Calculated properties

formula & space group & functional & enthalpy of formation [eV per atom] & experiment \\
\hline
BeCdSi$_2$P$_4$ & #82 & r²SCANh & -0.3 & - \\
CdBeO$_2$ & #122 & r2SCAN meta-GGA & -2.0 & - \\
Tb$_2$MgSe$_4$ & #227 & r2SCAN meta-GGA & -2.0 & - \\
HoAsO4 & I41/amd & r2SCAN meta-GGA & -2.7 & - \\
MgBe$_2$Te$_3$ & #9 & r²SCAN+rVV10 & -0.6 & - \\
HgCdSeS & I212121 & r2SCAN meta-GGA & -0.5 & - \\
CaTi2N3 & Immm & r2SCAN meta-GGA & -1.6 & - \\
ZrMoO5 & C2/c & HSE06 hybrid DFT & -2.6 & - \\
Pd$_2$Ga & #62 & r2SCAN meta-GGA & -0.6 & formation enthalpy = -193.2 kJ/mol, or -0.6675 eV/atom (powder, direct synthesis calorimetry) \\
Ba$_2$ThO$_4$ & #55 & r2SCAN meta-GGA & -3.4 & - \\
Sr$_4$In$_2$N & #141 & r2SCAN meta-GGA & -0.6 & - \\
MoAlSi & #153 & r2SCAN meta-GGA & -0.4 & - \\